[DFT-HSE06] PtGe in C2/m, at p = 2 GPa: cell volume per atom = 17.7 Å³/atom [expt.: PtGe (Pnma) at ambient pressure: volume = 16.14 Å³/atom (diffraction)]
[DFT (LDA)] In3GaSe2S2 in R3m, at p = 6 GPa: wavenumber of the lowest-lying optical phonon at the Brillouin zone centre (negative if imaginary) = 35.38 cm-1
[PET-OMat-S (machine-learned potential)] Si5C2Ge3 in Cm: θ_D from elastic constants = 551.0 K
[PBEsol+D3] Al2BAs3 in P3m1, +3% (0001) biaxial strain: cell volume per atom = 20.5 Å³/atom
[HSE06+BSE] cristobalite-type AlPO4 in I-4, -1% (001) biaxial strain: binding energy of the lowest Q = 0 exciton = 1.539 eV, refractive index at 589 nm including excitonic effects = 1.552 [expt.: unstrained AlPO4 (berlinite): refractive index = 1.529 (at 589 nm, single tabulated index)]
[AM05] BaLaZn4 in P6/mmm: formation enthalpy = -0.19 eV atom⁻¹
[LDA+U+SOC] GdOs2Si2 in I4/mmm: total magnetic moment per atom = 0.00 Bohr magnetons per atom
[HISS] Ir4P4Te3S in R3: wavenumber of the lowest-lying optical phonon at the Brillouin zone centre (negative if imaginary) = 114.3 cm-1
[r2SCAN+SOC] In2SeCl4 in I4/mmm: formation enthalpy = -0.66 eV atom⁻¹
[DFT (LDA)] Cu2HgGeTe2SSe in Cm, -1.2% [001] uniaxial strain: electronic DOS in a window of about ±0.2 eV centered on the Fermi energy = 0.093 states/eV per atom, strain-induced change in total energy = 0.735 meV/atom, uniaxial stress σ (positive in tension) = -0.830 GPa
[DFT-r2SCAN] MnCoPtNi in Pmmm, +1.5% (001) biaxial strain (remark: without LO-TO splitting): highest Γ-point phonon frequency = 261 cm-1
[DFT-PBEsol] wurtzite InBi: computed E_g = 0.00 eV